Compound & Symmetry & Case & Functional & Remark & Result & observed \\
\hline
bcc W & - & - & PW91 & - & volume per atom 16.2 Å³ per atom & volume = 15.85 Å³/atom (298 K, diffraction) \\
NbMo2CN2 & P-6m2 & - & r2SCAN & doubtful: it includes the strain energy of another functional's geometry & E$_{form}$ -0.73 eV per atom & - \\
SrAg$_2$As$_2$ & P4/nmm & - & PBEsol & - & E$_{form}$ -0.46 eV per atom & - \\
ordered InSb$_{0.2}$As$_{0.8}$ & I-4m2 & - & PBE0 & - & computed energy band gap 0.50 eV & - \\
NiCu & P-6m2 & - & PBEsol & - & E$_{form}$ 0.03 eV per atom & - \\
Cu3Au-type Mg$_3$In & - & - & PBE & doubtful & volume per atom 22.9 Å³ per atom & - \\
zinc blende HgSe & F-43m & lattice parameters set to CdSe values & PBEsol & - & average nearest-neighbour interatomic distance 2.637 Å; ⟨d⟩ from the Hg site to its 4 NNs 2.637 Å & - \\
GeSi$_2$ & P3m1 & -2.4% (11-20) biaxial strain & LDA & - & lowest optical phonon frequency at Γ (imaginary shown as negative) 70.37 cm⁻¹ & - \\